Simulation summary

According to PBE0, tetragonal Cl6Rb2Sn (P4/mnc, #128) has a calculated band gap of 4.58 eV. Measurements on Cl6Rb2Sn (Fm-3m) find an optical gap of 4.42 eV (powder, diffuse reflectance). At the DFT-PBEsol level, Ca2PbMnO6 (I4/m) shows a largest spin moment on one atom of 2.692 μB. At the DFT-PBEsol level, monoclinic Cu5Sn2Te7 (C2, #5) (-1% axial strain in the [001] direction) shows a longest distance from Cu to its first shell of neighbours of 2.540 Å and a mean transverse strain of 0.380 %. At the GFN1-xTB (tight binding) level, orthorhombic ordered Zr0.25Ti0.75O2 (C222, #21) (-1.6% axial strain in the [001] direction) shows a volume of 10.8 Å³ per atom. According to DFT-PBEsol, orthorhombic Ca2Nb2O7 (Cmc21, #36) has a volume of 12.9 Å³ per atom. In experiments on Ca2Nb2O7 (Pna21), the volume is 12.73 Å³/atom (293 K, diffraction). At the PBE0@PBE level, trigonal AsBiS6SnTl2 (P3, #143) shows a calculated smallest direct gap of 2.147 eV. At the MACE-MPA-0 (machine-learned potential) level, ZrTa8AlC6 (P-6m2) (remark: without LO-TO splitting) shows a highest zone-center phonon frequency of 628 cm⁻¹. At the DFT-PBEsol level, ZrMoN2 (P-3m1) shows a volume of 10.8 Å³ per atom. According to DFT-PBE, fluorite-type CoSi2 (Fm-3m) (+2% uniaxial strain along [111]) has a volume of 12.9 Å³ per atom. In the lab, unstrained CoSi2 (Fm-3m) shows a volume of 12.87 Å³/atom (diffraction). According to DFT-r2SCAN, tetragonal ordered AlAs0.5P0.5 (P-4m2, #115) has a density of 3.067 g/cm³, a mean distance to the nearest neighbour of 2.400 Å, a lattice constant a of 3.940 Å, a lattice constant c of 5.574 Å and a mean distance from the P site to its 4 nearest neighbours of 2.387 Å. According to DFT-PBEsol, InB3N4 (P3m1) has a density of 5.356 g/cm³, a mean distance to the nearest neighbour of 1.605 Å, a lattice constant a of 2.753 Å, a lattice constant c of 9.600 Å and a mean distance from the B site to its 4 nearest neighbours of 1.637 Å. According to PET-OMat-S (machine-learned potential), olivine LiMnO4P (+3% axial strain in the [001] direction) (remark: not the ground state) has a volume of 11.3 Å³ per atom. When unstrained LiMnO4P (Pnma) is measured, the volume is 10.81 Å³/atom (diffraction). At the DFT (LDA) level, WNbS4 (P-6m2) shows a density of states within about 0.2 eV of the Fermi level of 0.415 states/eV per atom. At the DFT-PBEsol level, cubic Hg6Nb (Fm-3m, #225) shows a calculated band gap of 0.00 eV. At the DFT-PBE level, orthorhombic FeNi (Fmmm, #69) shows a net magnetic moment of 1.60 μB per atom. Experiment gives FeNi (alloy, Fm-3m) a saturation moment per atom of 1.64 μB (magnetic induction). At the CHGNet 0.3.0 (machine-learned potential) level, cubic BN shows a volume of 5.9 Å³ per atom. Experimentally, it has a volume of 5.91 Å³/atom (diffraction). At the GFN1-xTB (tight binding) level, monoclinic ordered Ge0.5Si2.5N4 (Pm, #6) (+2% [010] uniaxial strain, lateral dimensions fixed) shows an energy relative to the unstrained cell of 4.993 meV/atom and a uniaxial stress, positive in tension of 6.869 GPa. According to DFT-PBEsol, C15 Zn2Zr has a lattice constant a of 7.266 Å, a density of 7.687 g/cm³, a mean distance to the nearest neighbour of 2.717 Å, a shortest distance from Zr to its first shell of neighbours of 3.012 Å and a longest distance from Zr to its first shell of neighbours of 3.146 Å. As measured, it has a = 7.396 Å (MgCu2 (C15) type, at 35 at.% Zr) and a density of 7.16 g/cm³ (cubic). According to DFT-PBEsol, Ge3SiO8 (C2/m) (remark: without LO-TO splitting) has a highest zone-center phonon frequency of 844 cm⁻¹. At the DFT-PBEsol level, cubic Cu2ErY (Fm-3m, #225) shows an elastic Debye temperature of 263.6 K. According to vdW-DF2, orthorhombic ordered Hf0.25Ti0.75 (Imm2, #44) has a density of states within about 0.2 eV of the Fermi level of 1.151 states/eV per atom and a mean Fermi velocity of 2.501 10⁵ m/s. According to SCAN, hexagonal CdGeIn2O6 (P-6m2, #187) has a calculated band gap of 0.00 eV. At the HSE06@PBE level, a two-dimensional structure of ordered In0.5Ga0.5Se0.75Te0.25 (ε_biax = +3% in plane) (remark: doubtful) shows an ionization potential of 5.94 eV. At the DFT-PBEsol level, tetragonal AgCl8CuSc2 (P-4, #81) (under biaxial strain of +4.5% in the (110) plane, other dimensions fixed) shows a mean electron effective mass of 0.98 electron masses.